In experiments on SrGeTeO6 (P312), the volume is 13.34 Å³/atom (diffraction). DFT-r2SCAN gives SrGeTeO6 [P312] a V/N of 13.5 Å³ per atom. DFT-PBEsol gives ZrNb$_{3}$C$_{4}$(01$\bar{1}$5) [R$\bar{3}$m] a surface energy σ of 2.29 J m⁻². the study of a defect (r²SCAN+rVV10, against HSE06's band edges) gives the Co interstitial in InGa$_{7}$Sb$_{8}$ [F$\bar{4}$3m] a formation energy of the defect with the Fermi level at mid-gap, under growth conditions that favour it of 2.39 eV and a formation energy of the interstitial with the Fermi level at midgap, referenced to the pure element of 2.23 eV. RPBE gives Co$_{19}$Si$_{8}$B$_{4}$(111) [C2] a RPBE adsorption energy of H of -0.47 eV, a RPBE adsorption energy of S of -1.94 eV and a RPBE adsorption energy of H relative to that of S of 1.47 eV. DFT-r2SCAN predicts that Pr$_{2}$NiGa$_{12}$(113) [P4/nbm] (no spin) has a surface energy σ of 1.01 J m⁻². DFT-r2SCAN predicts that the (013) surface of YPd2In2 [P21/m] has a work function Φ of 3.79 eV. r²SCAN+rVV10 predicts that TiSeCl [P2$_{1}$/m] has an enthalpy of formation of -1.62 eV atom⁻¹. DFT-r2SCAN gives CaSc4O6 [Cmcm] an enthalpy of formation of -3.47 eV atom⁻¹. DFT-r2SCAN gives Na$_{2}$Nb$_{4}$O$_{11}$ [Cc] a depth of the in-gap state of the self-trapped hole of 1.90 eV, a self-trapping energy of the hole polaron of 0.65 eV and an O-site self-trapped hole (STH) level above the valence band edge of 1.90 eV. an estimate of Ce³⁺'s light (r²SCAN+U ΔSCF and a learned potential's force constants) predicts that Ba$_{5}$Ga$_{4}$Se$_{10}$ [Fmm2] has a predicted Stokes shift ΔS of the Ce³⁺ activator of 0.15 eV and an estimated FWHM of each of the two Ce³⁺ emission bands at 300 K of 147 meV. the study of a defect (r²SCAN, against HSE06's band edges) predicts that the H interstitial in LiSrYS$_{3}$ [C2/m] has a formation energy of the defect with the Fermi level at mid-gap, under growth conditions that favour it of 0.85 eV. DFT-HSE06 gives HgC$_{2}$NH$_{8}$Br$_{3}$ [P2$_{1}$/m] a theoretical E$_{g}$ (direct) of 3.89 eV and a bandgap calculated with spin–orbit coupling (SOC) of 3.77 eV.